Computed values

Formula	Space group	Theory	Volume [Å³/atom]	observed
cesium silver gallium carbide Cs2AgGaC6	Amm2, No. 38	r2SCAN	23	-
Mn3AgC	Pm-3m	r2SCAN	13	-
HgSeS2	C2/c	r2SCAN	26	-
rubidium manganese copper phosphide Rb3Mn4CuP4	Amm2, No. 38	r2SCAN	22	-
K2NiF4-type Rb2MgF4	I4/mmm	r2SCAN0	16	-
Ba2HfZrO6	Fm-3m	r2SCAN+U	15	-
barium nickel oxide BaNiO2	Fdd2, No. 43	r2SCAN+U	15	BaNiO2 (Cmcm): volume 15.58 Å³/atom (diffraction)
nickel manganese chloride NiMn2Cl6	P2/m, No. 10	r2SCAN+U	22	-